First-principles data

Formula; Symmetry; Functional; Formation energy [eV/atom]; experiment
ScNi3H; P63/mmc; r²SCAN; -0.39; -
TiWC2; P4/mmm; r²SCAN; -0.48; -
ScFe3Si2; P6/mmm; r²SCAN; -0.47; -
Cs4(CN)Br3; R3m; r²SCAN; -1.47; -
Cu2CoSe3; I4/mmm; r2SCAN+rVV10; -0.10; -
Y2Sc3Ni3; C2/m; r²SCAN; -0.27; -
BaV2Sb2; Pm; r²SCAN; -0.59; -
C3Sb5As; R-3m; r2SCAN+rVV10; 0.05; -
Sn(OH)Br; P42/nmc; r2SCAN+rVV10; -1.06; -
Cu3Au-type PdAu3; -; r²SCAN; -0.09; PdAu3 (alloy, Fm-3m): formation enthalpy -32 kJ/mol (298 K, direct reaction calorimetry)
Mg3SbP; Pnma; r2SCAN+rVV10; -0.61; -
Sc7Pd3H8; P4/mmm; r²SCAN; -0.79; -